First-principles data

[DFT (r2SCAN)] tetragonal Ga4ZnMn5 in P4/mmm: distance to the convex hull = 17 meV/atom
[HSE06 with spin–orbit coupling] orthorhombic dicalcium stannide (Ca2Sn) in Pnma, valence-band holes: S at carrier concentration 1e+21 cm⁻³ and T = 600 K = 28 μV/K
[DFT (r2SCAN)] tetragonal Ir2Ni in I4/mmm: principal EFG component V_zz at the Ir site = 3.41 ×10²¹ V/m², EFG asymmetry parameter η at the Ir site = 0.00
[r2SCAN with spin–orbit coupling] tetragonal PtCo2Sc5 in I4/mcm: orbital magnetic moment of cobalt with spins along c = 0.032 μ_B, orbital moment μ_L of Co with magnetisation parallel to [110] = 0.028 μ_B
[r2SCAN with independent particles and G0W0's gap, where absorption reaches 1 per μm] 3R-cuprous aluminate, with r2SCAN cell and atomic positions (remark: by direct transitions alone, 0.50 eV above the indirect gap): calculated optical (excitonic) gap = 3.92 eV
[hybrid DFT (HSE06)] monoclinic Ag3SbSe2S2 in C2, point defect F_S: (+1/−1) charge transition level above the VBM = 0.71 eV, (+1/−1) charge transition level below the CBM = 0.37 eV
[hybrid DFT (HSE06)] stannite-type SnCdCu2Te4, point defect H_i: (+1/−1) charge transition level above the VBM = 0.52 eV, (+1/−1) charge transition level below the CBM = 0.19 eV
[DFT (r2SCAN)] orthorhombic Zn3AuAg in Pnma: principal EFG component V_zz at the Au site = 5.53 ×10²¹ V/m², EFG asymmetry parameter η at the Au site = 0.72, magnitude of C_Q(Au) = 73.1 MHz, highest NQR transition frequency for Au = 39.6 MHz
[r2SCAN+rVV10] monoclinic Rb2CsO in C2/c: magnetization M = 0.00 μ_B/atom
[GW (G₀W₀@r2SCAN)] rhombohedral Lu4Ba3O9 in R32: calculated energy gap = 5.21 eV; vs measured: Lu4Ba3O9 (R3): band gap 5.64 eV (powder, diffuse reflectance)
[PBE0] rhombohedral perovskite LAO, V_Al–Sr_La complex (remark: the host may rearrange around Sr_La–v_Al(0); a level of Sr_La–v_Al may be missing): (0/−4) charge transition level above the VBM = 1.74 eV
[r2SCAN+rVV10] monoclinic PtLa6P2Se3 in C2/m: elastic constant C15 = 10.6 GPa, elastic constant C25 = -6.6 GPa, elastic constant C35 = -3.9 GPa
[DFT (r2SCAN)] trigonal RuMgK2H6 in P-3m1, 300 K: median phonon scattering time for heat-carrying modes in the direction of best heat conduction = 5.0 ps
[r2SCAN with spin–orbit coupling] tetragonal GaCu2Ni9 in P4/mmm: magnetocrystalline anisotropy K = 0.23 MJ/m³, magnetic anisotropy energy (MAE) = 0.020 meV per magnetic atom, magnetocrystalline anisotropy field μ₀H_A = 1.4 T
[DFT (r2SCAN)] ZnRhTeO6 in P-31c: elastic constant C15 = -16.4 GPa
[DFT (r2SCAN)] monoclinic Ni6TiZr5 in C2/m: principal EFG component V_zz at the Ti site = -0.75 ×10²¹ V/m², EFG asymmetry parameter η at the Ti site = 0.67, magnitude of C_Q(Ti) = 4.46 MHz, highest NQR transition frequency for Ti = 0.910 MHz
[HSE06 with spin–orbit coupling] orthorhombic In4Ba5Te4S7 in Imm2: intrinsic Seebeck coefficient at 900 K = -672 μV/K
[r2SCAN with spin–orbit coupling] monoclinic CuPt8Ni2 in C2/m: Ni orbital moment for magnetization along the b axis = 0.002 μ_B, orbital moment μ_L of Ni for spins parallel to [0.07 0 1] = 0.022 μ_B, orbital moment μ_L of Cu for spins parallel to [0.07 0 1] = -0.003 μ_B
[r2SCAN with spin–orbit coupling] Mn2FeAl in Pmm2: orbital moment of Fe for a-axis magnetisation = 0.054 μ_B, orbital moment of Al for a-axis magnetisation = -0.002 μ_B, Fe orbital moment for magnetization along the b axis = 0.052 μ_B, Al orbital moment for magnetization along the b axis = -0.001 μ_B
[r2SCAN with HSE06 band edges] orthorhombic Bi2Ba2O7 in Imma, point defect Ba_Bi, Wyckoff position 4d (0.25, 0.25, 0.75), chemical potentials set by the host's decomposition products: E_form at the VBM (q = -2) = 6.76 eV, E_form at the VBM (q = -3) = 8.34 eV
[r2SCAN with spin–orbit coupling] cubic OsFr2Cl6 in Fm-3m: magnetocrystalline anisotropy K = -1.94 MJ/m³, magnetic anisotropy energy (MAE) = -3.3 meV per magnetic atom
[r2SCAN+rVV10] NaAg2AuCl8 in P2/m: principal EFG component V_zz at the Au site = -8.81 ×10²¹ V/m², EFG asymmetry parameter η at the Au site = 0.28, magnitude of C_Q(Au) = 117 MHz, highest NQR transition frequency for Au = 59.0 MHz
[r2SCAN+U] cubic EuLiFr2I6 in Fm-3m: Curie temp. = 5.0 K, mean-field critical temperature = 7.2 K, paramagnetic Curie temperature θ_p = 7.2 K, magnon bandwidth = 0.89 meV
[DFT (r2SCAN)] trigonal Zn2AuSc3 in P-3m1: highest NQR transition frequency for Zn = 0.036 MHz